DFT results

monoclinic AgAlGeS4 (C2, no. 5) | PET-MAD-S 1.6 (machine-learned potential) | shear modulus (Hill average): 17.52 GPa | Young's modulus (Hill average): 45.72 GPa | highest zone-centre vibration of the computed cell: 461.6 cm⁻¹ | energy relative to the I-4 order: 54.45 meV/atom | Poisson's ratio (Hill average): 0.305 | longitudinal speed of sound in a polycrystal: 4.219 km/s
rhombohedral AlNb2Ru4Ti (R-3m, no. 166), (0001) biaxial strain, ε = -2% | r²SCAN | volume: 14.5 Å³/atom
Zn8S5Se2Te (P3m1) | PET-OMAD-S (machine-learned potential) | volume: 21.0 Å³/atom
trigonal Cu7Ni2Sn3 (P3m1, no. 156), P = 5 GPa | r²SCAN | change in volume: -3.183 %
W2VSnS8 (P3m1) | r2SCAN+rVV10 | net moment: 0.09 μB/atom
LuIrAl (P-62m), on the lattice of UIrAl | HSEsol | theoretical band gap: 0.00 eV
monoclinic Co6PdPtZr8 (P2/m, no. 10) | EAM (force field) | shear modulus (Hill average): 36.96 GPa | Young's modulus (Hill average): 101.8 GPa | Poisson's ratio (Hill average): 0.377 | longitudinal speed of sound in a polycrystal: 4.710 km/s | transverse speed of sound in a polycrystal: 2.096 km/s | elastic Debye temperature: 273.4 K
monoclinic NbSi4Ta2W2 (C2/m, no. 12) | PBEsol+DMFT | largest lasting moment of a d shell in the paramagnet: 0.074 μB | largest instantaneous moment of a d shell: 1.698 μB | mass enhancement of the quasiparticles: 1.017
orthorhombic CoMnNi6 (Pmm2, no. 25) | GGA-PBEsol | density of states within about 0.2 eV of the Fermi level: 1.203 states/eV per atom | spin polarisation near the Fermi level: -54.31 % | largest spin moment on one atom: 3.018 μB
triclinic C22H12N2O2S (P-1, no. 2), P = 3 GPa | HSE06+D3(BJ) (remark: doubtful: the cell isn't fully relaxed) | theoretical band gap: 1.30 eV
tetragonal Fe3Pt (P4/mmm, no. 123) | GGA-PBEsol | volume: 12.4 Å³/atom; vs expt.: Fe3Pt (Pm-3m): volume = 14.49 Å³/atom (diffraction)
orthorhombic HfMoV4 (Cmmm, no. 65) | r²SCAN | elastic Debye temperature: 357.8 K
monoclinic BGa3N2P2 (Pm, no. 6), lattice fixed to that of Ga3BN2As2 | HSE | theoretical band gap: 0.00 eV
rhombohedral BiCa2IrO6 (R-3, no. 148) | HSE | Poisson's ratio (Hill average): 0.314 | longitudinal speed of sound in a polycrystal: 5.250 km/s | transverse speed of sound in a polycrystal: 2.736 km/s | elastic Debye temperature: 390.7 K
Sc3IrO6 (R-3), +1% biaxial strain in the (0001) plane, other dimensions held | GGA-PBEsol (remark: doubtful) | mean electron mass: 2.55 m_e
trigonal Bi2S3 (P31c, no. 159), (0001) biaxial strain, ε = +1.6% | PET-OMAD-S (machine-learned potential) | volume: 25.6 Å³/atom; vs expt.: unstrained Bi2S3 (Pnma): volume = 24.91 Å³/atom (diffraction)
Na3TeF (Pm-3m), +1% biaxial strain in the (001) plane | HSE | mean electron mass: 0.25 m_e
rhombohedral Pd3Se2 (R32, no. 155) | SevenNet-l3i5 (machine-learned potential) | elastic constant C44: 13.65 GPa | Poisson's ratio (Hill average): 0.401 | longitudinal speed of sound in a polycrystal: 3.355 km/s | transverse speed of sound in a polycrystal: 1.367 km/s | elastic Debye temperature: 170.5 K
cubic AlLa2MnSe6 (Fm-3m, no. 225) | GGA-PBEsol | net moment: 0.40 μB/atom
rhombohedral B2GaLaO6 (R-3, no. 148), lattice fixed to that of YGaB2O6 | TASK (remark: doubtful) | hole mass (harmonic mean over directions): 2.116 m_e
rhombohedral GeO8S2Sr (R-3m, no. 166) | GGA-PBEsol | hole mass (harmonic mean over directions): 1.619 m_e
Ir4SiGe (Pmn21) | GGA-PBEsol | energy of formation: -0.31 eV/atom
orthorhombic Bi2U (Pnma, no. 62) | MACE-MPA-0 (machine-learned potential) (remark: without LO-TO splitting) | top optical phonon: 120 cm-1
tetragonal BeMnSe2 (I-42d, no. 122) | PET-OMat-S (machine-learned potential) (remark: not the ground state) | elastic constant C44: 33.41 GPa | Poisson's ratio (Hill average): 0.318 | longitudinal speed of sound in a polycrystal: 4.686 km/s | transverse speed of sound in a polycrystal: 2.419 km/s | elastic Debye temperature: 291.6 K
hexagonal CGaRe2 (P63/mmc, no. 194) | r²SCAN | theoretical band gap: 0.00 eV
WMo10 (C2/m) | r²SCAN | volume: 15.7 Å³/atom
orthorhombic FeHf3 (Cmcm, no. 63) | LDA (remark: doubtful: it includes the strain energy of another functional's geometry) | energy of formation: -0.18 eV/atom
monoclinic F2MnS6 (C2/m, no. 12), (010) biaxial strain, ε = -3.6% | r2SCAN+rVV10 | longest distance from Mn to its first shell of neighbours: 2.129 Å | strain normal to the (010) plane: 3.509 %
cubic As3PY4 (Pm-3m, no. 221) | TM | theoretical band gap: 0.00 eV
trigonal C7Ge8Si (P3m1, no. 156), (0001) biaxial strain, ε = +1.6% | GFN1-xTB (tight binding) | volume: 14.6 Å³/atom
tetragonal Al8Cu (I4/mmm, no. 139) | PET-OMat-S (machine-learned potential) | elastic constant C44: 27.55 GPa | Poisson's ratio (Hill average): 0.348 | longitudinal speed of sound in a polycrystal: 5.925 km/s | transverse speed of sound in a polycrystal: 2.863 km/s | elastic Debye temperature: 381.8 K
rhombohedral Cd4STe4Zn (R3m, no. 160) | PET-OMAD-S (machine-learned potential) | shear modulus (Hill average): 15.32 GPa | Young's modulus (Hill average): 41.18 GPa | elastic constant C11: 67.69 GPa | elastic constant C12: 32.50 GPa | elastic constant C13: 29.79 GPa | elastic constant C33: 76.76 GPa